Crystal & Symmetry & System & Functional & Remark & Result & observed \\
\hline
In$_2$NAs & Pmc2$_1$, No. 26 & (110)-oriented surface, 6.7 Å thin film & HSE06 hybrid DFT & doubtful: it includes the strain energy of another functional's geometry & specific surface energy 0.50 J/m² & - \\
chalcopyrite ZnSiAs$_2$ & - & - & optPBE-vdW & - & calculated largest eigenvalue gap in the neighborhood of the Fermi level 1.130 eV; calculated gap between the highest occupied and lowest unoccupied levels 1.130 eV & band gap = 1.7 eV \\